First-principles data

When unstrained RbBe2BO3F2 (R32) is measured, the optical gap is 8.18 eV (UV absorption edge). We ran PBE0@PBE on RbBe2BO3F2 [R32, No. 155] (-2.4% biaxial strain in the (0001) plane) and found that its calculated energy band gap is 8.5 eV.
Experimentally, unstrained AlP (F-43m) has a band gap of 2.45 eV (300 K, indirect absorption edge). When wurtzite AlP [P63mc, No. 186] (+2% uniaxial strain along [11-20]) is calculated with GW (G₀W₀@PBE), the calculated energy band gap is 2.5 eV.
When Cd3SiO5 [P4/nmm] is calculated with PBE+D3, the calculated energy band gap is 1.0 eV.
We ran DFT-PBE on LiCuSn2 [P-3m1] and found that its calculated energy band gap is 0.0 eV.
When ordered K0.75Na0.25Au2 [P3m1, No. 156] is calculated with DFT-PBE, the calculated energy band gap is 0.0 eV.
When La2ScAlO6 [P4/mmm, No. 123] (at 2 GPa) is calculated with DFT-PBE, the calculated energy band gap is 2.9 eV.
We ran DFT (LDA) on Ta2Nb2CrWN6 [P-6] (remark: doubtful) and found that its calculated energy band gap is 0.0 eV.
We ran DFT-r2SCAN on Nb2V2CN3 [Imm2, No. 44] (+3% uniaxial strain along [001]) and found that its calculated energy band gap is 0.0 eV.
When GaAs0.5P0.5 (alloy, F-43m) is measured, the band gap is 2.0 eV (300 K). When CuAu-ordered GaAs0.5P0.5 is calculated with r²SCAN+D3(BJ), the calculated energy band gap is 1.6 eV.
When Ge2BiIn3Te8 [Pm] is calculated with DFT (LDA), the calculated energy band gap is 0.0 eV.
We ran GLLB-SC on Sr2TiZrO6 [P4/mmm, No. 123] (at 6 GPa) and found that its calculated energy band gap is 4.9 eV.
Experimentally, unstrained ZnSnO3 (R-3) has an optical gap of 3.7 eV (at an unstated temperature, by optical absorption). When ilmenite-type ZnSnO3 [R-3] (+1% biaxial strain in the (0001) plane) is calculated with WC, the calculated energy band gap is 1.3 eV.
We ran PBE+D3(BJ) on CaZn5 [P6/mmm] and found that its calculated energy band gap is 0.0 eV.
Experiment gives Ga0.25Al0.75N (alloy, P63mc) a band gap of 5.2 eV (film, doped, 295 K, photoluminescence). When ordered Ga0.25Al0.75N [Cm, No. 8] is calculated with PBE0, the calculated energy band gap is 5.6 eV.
When InI [Cmcm, No. 63] (+0.8% uniaxial strain along [010]) is calculated with DFT-PBEsol, the calculated energy band gap is 0.9 eV.
We ran DFT-HSE06 on Ba2SrZr3O9 [P4/mmm, No. 123] and found that its calculated energy band gap is 4.7 eV.